Computed values

When MgV2O6 (C2/m) is calculated with r²SCAN, the a is 9.758 angstrom, the lattice parameter b is 3.443 angstrom and the c-axis length is 7.018 angstrom. Experimentally, MgV2O6 (C2/m) has a = 9.28, b = 3.501, c = 6.731 Å (powder, X-ray diffraction, on the paper's own axes).